Simulation summary

formula  space group  case  functional  remark  heat of formation [eV per atom]  experiment
monoclinic Hf3TaS3Se5  Pm  -  PBE+D3(BJ)  -  -1.32  -
hexagonal MgMn6Sn6  P6/mmm  -  DFT (r2SCAN)  -  -0.05  -
hexagonal SrZn2Cu3  P6/mmm  -  DFT (r2SCAN)  -  -0.14  -
tetragonal Pt2Cu2Te3S  I4/mmm  -  DFT (r2SCAN)  -  -0.04  -
monoclinic SrSnS2  P21/c  -  rSCAN  doubtful: it includes the strain energy of another functional's geometry  -1.48  -
NaO3I  P213  -  PBE+D4  -  -0.76  NaO3I (Pnma): formation enthalpy = -481.8 kJ/mol (298.15 K, National Bureau of Standards evaluation of thermochemical measurements)
orthorhombic In2Ga2As3Sb  Amm2  -  DFT-PBEsol  doubtful: it includes the strain energy of another functional's geometry  -0.17  -
monoclinic In5P3As2  Cm  -  DFT (r2SCAN)  doubtful: it includes the strain energy of another functional's geometry  -0.37  -
rhombohedral InAlO3  R3c  -  DFT-PBEsol  doubtful: it includes the strain energy of another functional's geometry  -2.32  -
tetragonal WMo2  I4/mmm  -  PET-OMAD-S (machine-learned potential)  -  0.00  -
trigonal MgZn3S2Se2  P3m1  -  r2SCAN+D3(BJ)-ATM  doubtful: it includes the strain energy of another functional's geometry  -1.05  -
Cd2AsCl  R3m  -  PBE+D3(BJ)  doubtful: it includes the strain energy of another functional's geometry  -0.35  -
SnSi2Ge3  P3m1  -  DFT (LDA)  doubtful: it includes the strain energy of another functional's geometry  0.08  -
trigonal YbMg2SbBi  P3m1  -  SevenNet-0 (machine-learned potential)  -  -0.62  -
rhombohedral InGaS3  R32  -  DFT-PBEsol  -  -0.55  -
cubic LaAu  Pm-3m  -  DFT-PBE  doubtful: it includes the strain energy of another functional's geometry  -0.73  -
Ta3Te5S  -  ultrathin sheet  DFT-PBEsol  -  -0.41  -
TiMo2  Fmmm  -  DFT-PBEsol  -  -0.08  -
monoclinic InGa2Al2P5  Cm  -  MACE-MPA-0 (machine-learned potential)  -  -0.46  -
NiAs-type CrTe  -  -  PET-OMat-S (machine-learned potential)  -  -0.05  -
orthorhombic Ti2PtNiSi2  Pmn21  -  DFT (LDA)  doubtful: it includes the strain energy of another functional's geometry  -0.99  -
hexagonal Gd2O3  -  -  MACE-MPA-0 (machine-learned potential)  -  -3.59  Gd2O3 (Ia-3): formation enthalpy = -1817.1 kJ/mol, or -3.7666 eV/atom (298 K)
monoclinic WMoTe4  Cm  ultrathin sheet, 1-layer-thick film  rVV10  -  0.03  -
MgZn3O4  Pm  -  DFT-PBEsol  -  -1.79  -
tetragonal KNa3Cu4Mo4N8  I-4m2  -  PET-OMAD-S (machine-learned potential)  -  -0.01  -
trigonal BaGa4Sn  P3m1  -  SevenNet-0 (machine-learned potential)  -  -0.31  -
orthorhombic Ge2N2O  Cmc21  -  PBE+D3(BJ)  doubtful: it includes the strain energy of another functional's geometry  -0.55  -
monoclinic Be24HfMn  C2/m  -  DFT-PBE  -  -0.09  -
monoclinic Ti3Ta2NbC6  C2/m  -  DFT-PBE  -  -0.81  -
trigonal HfNbCN  P3m1  -  DFT-PBEsol  -  -1.21  -
rhombohedral Co4SbAs3S4  R3  -  PET-OMat-S+D3(BJ) (machine-learned potential)  -  -0.55  -
Sn2Pt2Se7S  -  ultrathin sheet  DFT-PBEsol  -  -0.37  -